Task: estimate the r²SCAN result for Zn6SSe2Te3 [Aem2].
Answer: electron band mass 0.14 m_e

Q: What does r²SCAN give for CdAl5Ag9 [R3]?
A: The near-Fermi-level density of states (DOS, window half-width ≈ 0.4 eV) is 0.289 states/eV per atom.

Task: estimate the GGA-PBEsol result for Sc3C2Ge [P63/mmc] (-0.75% biaxial strain in the (11-20) plane).
Answer: computed energy gap 0.00 eV

Q: What does HSE06 give for Ru2NiCuAl6 [Amm2] (remark: doubtful: it includes the strain energy of another functional's geometry)?
A: The ΔH_f is -0.56 eV atom⁻¹.

Task: estimate the MACE-MPA-0 (machine-learned potential) result for Mg2NbZr3C2 [P-3m1] (P3m1 order with 0% unlike pairs).
Answer: volume 18.2 Å³ per atom

Q: What does GGA-PBEsol give for cubic cesium lead bromide (+0.5% uniaxial strain along [110])?
A: The volume is 40.7 Å³ per atom.
In the lab, unstrained CsPbBr3 (Pm-3m) shows a volume of 40.45 Å³/atom (diffraction).

Task: estimate the GGA-PBEsol result for In5Ag3 [Cm].
Answer: volume 21.6 Å³ per atom

Task: estimate the GGA-PBEsol result for NiSe (nickel selenide) [Cmcm].
Answer: bulk modulus K 138 GPa

Task: estimate the GGA-PBEsol result for Al2Hg4Y3 [C2/m].
Answer: volume 22.3 Å³ per atom

Task: estimate the PBEsol+DMFT result for BiNiBa4O8 [Cmmm] (+3% uniaxial strain along [001]).
Answer: maximum long-time d-shell magnetic moment in the paramagnetic phase 0.661 μ_B, maximum short-time (τ = 0) d-shell moment 1.319 μ_B and effective mass enhancement 2.800

Q: What does SCAN give for Hf5Mg [P-62m] (on the lattice of MgAg5)?
A: The computed energy gap is 0.00 eV.

Q: What does GGA-PBEsol give for MgCd4Zn2Te7 [Imm2] (+2% uniaxial strain along [100])?
A: The volume is 32.5 Å³ per atom.